| compound | space group | case | functional | remark | result | observed |
|---|---|---|---|---|---|---|
| YInAl2O6 | Cm, No. 8 | - | LDA | - | theoretical band gap 2.64 eV | - |
| Sc2CF2 | R-3m, No. 166 | shear strain of +2.25% between the [11-20] and [0001] directions | rev-vdW-DF2 | doubtful | hole mass (harmonic mean over directions) 1.069 m_e | - |
| MnIrZn4 | Immm | - | optB88-vdW | not the ground state | magnetic moment 0.62 μB per atom | - |
| LuMoO4 | C2/c, No. 15 | - | PET-OMat-S (machine-learned potential) | - | shear modulus (Hill average) 72.53 GPa; Young's modulus (Hill average) 188.8 GPa; Poisson's ratio (Hill average) 0.301; longitudinal speed of sound in a polycrystal 5.718 km/s; transverse speed of sound in a polycrystal 3.049 km/s; elastic Debye temperature 444.4 K | - |
| Ga4B3P7 | Imm2, No. 44 | - | r2SCAN | - | electron effective mass 0.33 electron masses | - |
| AlCu5 | P2/m, No. 10 | - | SevenNet-l3i5 (machine-learned potential) | - | formation energy -0.10 eV per atom | - |
| GaSb3S3Te3 | Pm, No. 6 | [010] axis strained uniaxially by -0.5% | r2SCAN+rVV10 | - | reflectance at 589 nm 53.96 %; refractive index at 589 nm 4.629; extinction coefficient at 589 nm 2.921; refractive index at 193 nm 1.198; extinction coefficient at 193 nm 1.723 | - |
| alpha-GeSe | - | under biaxial strain of -3% in the (001) plane | r2SCAN+rVV10 | - | volume 23.2 Å³ per atom | unstrained GeSe (Pnma): volume 22.91 Å³/atom (diffraction) |
| Bi2TeSe2 | C2/m, No. 12 | - | HSE06+D3(BJ) | - | theoretical band gap 0.75 eV | Bi2TeSe2 (alloy, R-3m): band gap 0.25 eV (ARPES at 10-80 K) |
| Ti5Co4Al | P4/mmm, No. 123 | - | PBEsol | - | magnetic moment 0.25 μB per atom | - |
| Ge7S2SeTe4 | R3m, No. 160 | - | HSE06 | - | theoretical smallest direct gap 0.895 eV | - |
| Bi2O2Se | I4/mmm, No. 139 | - | r2SCAN | - | volume 18.7 Å³ per atom | volume 18.49 Å³/atom (diffraction) |
| Y3Sc2Ga2N7 | I4/mmm, No. 139 | - | PET-OMat-S+D3(BJ) (machine-learned potential) | - | volume 12.4 Å³ per atom | - |
| Fe2TlO3 | Cmcm | - | r2SCAN | - | magnetic moment 0.83 μB per atom | - |
| Ti3MoC3N | R3m, No. 160 | under biaxial strain of -2.25% in the (10-10) plane | r2SCAN | - | volume 9.7 Å³ per atom | - |
| Li3MgIr4Zn4 | Cm | - | OFR2 | doubtful: it includes the strain energy of another functional's geometry | formation energy -0.21 eV per atom | - |